Computed values

We ran r2SCAN+D3(BJ) on Pt3TeS5 in Cm (-3% uniaxial strain along [010]) (remark: without LO-TO splitting) and found that its highest phonon wavenumber at q = 0 (without LO–TO splitting) is 363 cm^-1.
When AlAu5Hf in P4/mmm is calculated with SevenNet-0 (machine-learned potential) (remark: doubtful: it relaxed to a cell whose proportions differ from the given one's by over 8%; without LO-TO splitting), the highest phonon wavenumber at q = 0 (without LO–TO splitting) is 209 cm^-1.
We ran MACE-MPA-0 (machine-learned potential) on Sc6O in P-31m (remark: without LO-TO splitting) and found that its highest phonon wavenumber at q = 0 (without LO–TO splitting) is 375 cm^-1.
We ran PBEsol on NbRuIr in P63/mmc (remark: without LO-TO splitting) and found that its highest phonon wavenumber at q = 0 (without LO–TO splitting) is 239 cm^-1.
When ordered SnS0.2Te0.8 in R-3m is calculated with PBEsol (remark: without LO-TO splitting), the highest phonon wavenumber at q = 0 (without LO–TO splitting) is 185 cm^-1.
We ran PET-MAD-S 1.6 (machine-learned potential) on AgRu in Pm-3m (remark: without LO-TO splitting) and found that its highest phonon wavenumber at q = 0 (without LO–TO splitting) is 219 cm^-1.
We ran vdW-DF-C09 on Cu3Au-type SnPt3 (biaxially strained by +0.5% in the (111) plane) (remark: without LO-TO splitting) and found that its highest phonon wavenumber at q = 0 (without LO–TO splitting) is 182 cm^-1.
When 2H-tungsten disulphide (biaxially strained by +1% in the (0001) plane) is calculated with r2SCAN+D3(BJ) (remark: without LO-TO splitting), the highest phonon wavenumber at q = 0 (without LO–TO splitting) is 438 cm^-1. As measured, WS2 (P63/mmc) has a highest zone-centre phonon of 438 cm⁻¹ (at 300 K, by infrared reflectance, on a pressed pellet).
When Ca4P2ClBr in P2/m is calculated with r2SCAN (remark: without LO-TO splitting), the highest phonon wavenumber at q = 0 (without LO–TO splitting) is 305 cm^-1.
When ZnNaRbO2 in I4mm is calculated with N12 (remark: without LO-TO splitting), the highest phonon wavenumber at q = 0 (without LO–TO splitting) is 752 cm^-1.
We ran PBEsol on Cu3Sc3SiSe8 in P-4 (-3.6% biaxial strain in the (001) plane, other dimensions held) (remark: without LO-TO splitting) and found that its highest phonon wavenumber at q = 0 (without LO–TO splitting) is 421 cm^-1.
We ran r2SCAN on GaTa2C MAX phase (remark: without LO-TO splitting) and found that its highest phonon wavenumber at q = 0 (without LO–TO splitting) is 667 cm^-1.
We ran HSE06 on anti-rutile dititanium nitride (uniaxially strained by +0.75% along [110]) (remark: without LO-TO splitting) and found that its highest phonon wavenumber at q = 0 (without LO–TO splitting) is 660 cm^-1.
We ran r2SCAN+D3(BJ) on Pt3TeSe5 in P3m1 (remark: without LO-TO splitting) and found that its highest phonon wavenumber at q = 0 (without LO–TO splitting) is 226 cm^-1.
We ran BEEF-vdW on GaNaAs in C2/m (-3% biaxial strain in (001), no Poisson relaxation) (remark: without LO-TO splitting) and found that its highest phonon wavenumber at q = 0 (without LO–TO splitting) is 266 cm^-1.
We ran rVV10 on cinnabar (mercuric sulfide) in P3221 (biaxially strained by -0.8% in the (11-20) plane) (remark: without LO-TO splitting) and found that its highest phonon wavenumber at q = 0 (without LO–TO splitting) is 309 cm^-1. In the lab, unstrained HgS (cinnabar, P3121) shows a highest zone-centre phonon of 347.6 cm⁻¹ (powder, Raman spectroscopy).